Calculated properties

monoclinic cobalt nickel boride Co2Ni2B3 (C2/c)
functional: DFT-PBE
magnetic moment: 0.00 μB/atom

tetragonal lead tin chloride PbSnCl4 (P4/nmm)
functional: rVV10
lowest Γ-point phonon frequency excluding acoustic modes (imaginary reported as negative): -54.24 cm⁻¹

Ti6IrAg (Pm-3)
functional: MACE-MPA-0 (machine-learned potential)
lowest Γ-point phonon frequency excluding acoustic modes (imaginary reported as negative): 64.80 cm⁻¹

CrV3O6 (R3)
functional: PET-OMat-S (machine-learned potential)
elastic modulus C44: 90.11 GPa

monoclinic lanthanum ruthenium iron silicide La2Ru3Fe3Si4 (P2/m)
functional: r2SCAN+rVV10
magnetic moment: 0.44 μB/atom

BiS3Sb, sheet, in the unit cell of BiSbSe3
functional: DFT-r2SCAN
remark: doubtful
electron affinity χ: 5.61 eV

β-NaFeO2-type LGSe
functional: WC
electron band mass: 0.24 mₑ

orthorhombic GeO3Sn (Amm2)
functional: GW (G0W0 from PBE)
theoretical lowest direct bandgap: 3.339 eV

Ruddlesden–Popper O7Sr3V2 (I4/mmm)
functional: revPBE
heat of formation: -2.76 eV per atom

TaWCr2P4 (Amm2)
functional: revTPSS
remark: doubtful: it includes the strain energy of another functional's geometry
heat of formation: -0.56 eV per atom

cubic chromium monocarbide (Fm-3m)
functional: DFT-PBEsol
cell volume per atom: 8.2 Å^3/atom

tantalum titanium molybdenum selenide TaTiMo2Se8, sheet
functional: DFT (LDA)
mean density of states in a window of roughly ±0.2 eV centred on E_F: 0.667 states/eV per atom

orthorhombic Au4GeP4Pb (Amm2), (010) plane strained biaxially by +2.25%
functional: DFT-PBE
cell volume per atom: 21.6 Å^3/atom

orthorhombic Al4As2PSb (Pmm2)
functional: DFT-PBE
lowest Γ-point phonon frequency excluding acoustic modes (imaginary reported as negative): 69.35 cm⁻¹

Cu2InAlO4 (C2/m), -0.5% uniaxial strain along [100]
functional: SevenNet-0+D3(BJ) (machine-learned potential)
cell volume per atom: 12.0 Å^3/atom

monoclinic magnesium zinc oxide Mg2ZnO3 (C2/m)
functional: DFT-PBE
electron band mass: 0.29 mₑ

thorium brannerite (ThTi2O6), +3% uniaxial strain parallel to [001]
functional: DFT-r2SCAN
cell volume per atom: 13.1 Å^3/atom
experiment: unstrained ThTi2O6 (C2/m): volume 12.84 Å³/atom (diffraction)

hexagonal ordered Ge1.5Si1.5N4 (P-6), -1.5% uniaxial strain parallel to [1-100]
functional: DFT-HSE06
theoretical lowest direct bandgap: 4.735 eV

monoclinic niobium tungsten molybdenum sulfide Nb2WMoS8 (Cm)
functional: DFT (LDA)
remark: doubtful: it includes the strain energy of another functional's geometry
heat of formation: -1.15 eV per atom

trigonal ordered Sn0.25Si0.75 (P3m1), in the unit cell of GeSi3
functional: DFT-PBE
elastic modulus C33: 223.3 GPa
elastic modulus C44: 32.98 GPa
VRH Poisson's ratio: 0.344
polycrystalline longitudinal elastic wave velocity v_l: 6.440 km/s
speed of sound (shear waves, polycrystal): 3.142 km/s
Debye temperature (elastic): 380.1 K

rhombohedral Lu-Mn-Co compound Lu5Mn6Co13 (R-3m)
functional: DFT-PBE
heat of formation: -0.08 eV per atom

MnFeCo3Pt3 (Pmmm)
functional: DFT-PBE
remark: doubtful
heat of formation: -0.14 eV per atom

trigonal GaInPSb (P3m1), (0001) plane strained biaxially by +1.2%
functional: MACE-MPA-0+D3(BJ) (machine-learned potential)
remark: without LO-TO splitting
highest Γ-point phonon frequency: 326 cm⁻¹

orthorhombic potassium lithium tantalum oxide KLiTa2O6 (Pmm2)
functional: SevenNet-0+D3(BJ) (machine-learned potential)
cell volume per atom: 12.7 Å^3/atom